formula	space group	system	method	volume [Å³ per atom]	observed
orthorhombic AgIrW₂	Pmm2	-	PET-OMat-S (machine-learned potential)	15.7	-
CuAu-ordered Ga2PAs	P-4m2	-	PBEsol	21.3	-
hexagonal CuIr	P6̄m2	+0.75% biaxial strain in the (0001) plane	PET-OMat-S (machine-learned potential)	13.6	-
tetragonal Al₂GaInP₄	P4̄2m	-	PBE	22.1	-
rhombohedral Ga₃In₂P₅	R3m	-	PBEsol	22.2	-
tetragonal CdBi₂	I4/mmm	-	LDA	27.0	-
tetragonal Ce₂TeS	P4/mmm	+1% biaxial strain in the (100) plane	PET-OMat-S (machine-learned potential)	28.8	-
monoclinic Pt₆Pd₂GeSi₇	Pm	-	PBEsol	15.0	-
orthorhombic NbVO₄	Cmmm	-	PBE	11.2	-
hexagonal Co₇Si₄	P6̄m2	-	MACE-MPA-0 (machine-learned potential)	11.4	-
Sc2InAl3Mg3O12	Cm	+0.5% biaxial strain in the (001) plane	PBEsol	11.0	-
CsCl-type AlIr	-	-	PBE	13.7	-
hcp indium	-	-	optB88-vdW	27.7	In (I4/mmm): volume 26.14 Å³/atom (diffraction)
monoclinic TlAuCl₄	C2/m	-	PBE+D3(BJ)	26.6	TlAuCl4 (C2/c): volume 28.26 Å³/atom (diffraction)
trigonal SnMnNP	P3m1	+1% uniaxial strain along [1-100]	PBEsol	16.1	-
trigonal lanthanum lutetium oxide	P3m1	+1.5% biaxial strain in the (0001) plane	r2SCAN+rVV10	14.4	-
CsTlPb2F6	R3	-	PBEsol	20.7	-
AgCuNiSn	Pmm2	-1.5% uniaxial strain along [001]	PET-OMat-S (machine-learned potential)	15.4	-
Cs4PbI6	R-3c	-	PET-OMAD-S (machine-learned potential)	49.4	-
orthorhombic Al₄P₂BiSb	Pmm2	-2.4% uniaxial strain along [010]	PBE+D3(BJ)	24.9	-
InAlO3	C2/m	-	MACE-MPA-0 (machine-learned potential)	12.2	-
monoclinic RuTiO₄	P2₁/c	-	MACE-MPA-0 (machine-learned potential)	10.0	-
hexagonal GaInS₂	P6̄m2	+1.5% uniaxial strain along [0001]	PBE+D3	24.8	-
Y2InGaO6	P-6m2	+1% uniaxial strain along [11-20]	MACE-MPA-0 (machine-learned potential)	13.8	-